Calculated properties

Crystal; Space group; Case; Functional; Remark; Result; observed
F4LiOV; P-1; -; GW (G0W0 from r2SCAN); -; theoretical band gap 3.63 eV; -
N2Sc3Sn; P63/mmc; -; r2SCAN; -; formation energy -1.68 eV/atom; -
N3Ti4; P63mc; -; r2SCAN+rVV10; -; "density 5.21 g/cm³; energy above competing phases 40 meV/atom; cohesive energy 6.66 eV/atom; states at Fermi level 0.41 per eV per atom"; -
InRu4Zr3; R-3m; (11-20) face; r2SCAN; on (11−20), O next to Zr, H to Ru and Zr; "barrier to splitting adsorbed H2O in r2SCAN 0.36 eV; transition-state energy for splitting H2O in r2SCAN -0.51 eV"; -
B2 FeRh; Pm-3m; (211) face; r2SCAN; -; work function 4.28 eV; -
La3HgO2; P-3m1; -; r2SCAN; -; "density 8.22 g/cm³; energy above competing phases 152 meV/atom; cohesive energy 5.09 eV/atom; states at Fermi level 0.50 per eV per atom"; -
Cu3NbSe2Te2; Cmm2; -; r2SCAN+rVV10; -; bulk modulus 40 GPa; -
C2Zr3; Fddd; (013) face; r2SCAN; -; surface energy 1.87 J/m2; -
fcc Cd; -; spin polarisation off; r2SCAN; -; volume 21.7 Å³/atom; Cd (P63/mmc): volume 21.59 Å³/atom (diffraction)
BaSeF; Cmce; -; HSEsol; -; "theoretical least direct gap 2.58 eV; density 5.28 g/cm³; energy above competing phases 12 meV/atom"; -
Hf4N5Y; I4/m; -; r2SCAN; -; "density 12.01 g/cm³; energy above competing phases 55 meV/atom; cohesive energy 7.24 eV/atom; states at Fermi level 0.28 per eV per atom"; -
AsCHf2; P63/mmc; (10-12) face; PBEsol; -; work function 3.66 eV; -
Mg2Cu3Zn; R-3m; -; r2SCAN+rVV10; 63% if the elements aren't told apart; share of the equilibrium shape on its main form of face 32 %; -
Mg2Cd2TeSe3; C2; (11-1) surface; r2SCAN+rVV10; -; surface energy 0.50 J/m2; -
Ga4Mn3; C2/m; (101) face; r2SCAN; -; work function 4.39 eV; -
Au2O4Sr; I41/a; -; r2SCAN+U; -; magnetic moment 0.00 μB/atom; -
As3In4S; I-42m; (103) face; r2SCAN+rVV10; -; work function 4.10 eV; -
CdLaNi; Cmcm; -; r2SCAN; -; "shear modulus 20 GPa; Young's modulus 54 GPa"; -
As4CdSi2Zn; I-4; (102) face; r2SCAN; -; surface energy 0.71 J/m2; -
GeMn8; Fmmm; -; r2SCAN; the magnetic order is undecided; "largest atomic moment 3.80 μB; magnetisation 0.00 T; size of the spin polarisation at Fermi level 0.00 %"; -
AsCd2P3Si2; C2; -; r2SCAN+rVV10; -; "density 4.30 g/cm³; energy above competing phases 3 meV/atom; cohesive energy 3.50 eV/atom"; -
As2GdLi3; P-3m1; -; r2SCAN; -; formation energy -1.14 eV/atom; -
Be4MoNb; P-3m1; hydrogen interstitial; r2SCAN; -; "binding energy of one added H atom 0.02 eV; volume that one added H atom takes up 2.6 Å³; change of the cell's net moment with one H atom added 0.00 μB"; -
SeSnTh; P4/nmm; -; r2SCAN+rVV10; -; bulk modulus 90 GPa; -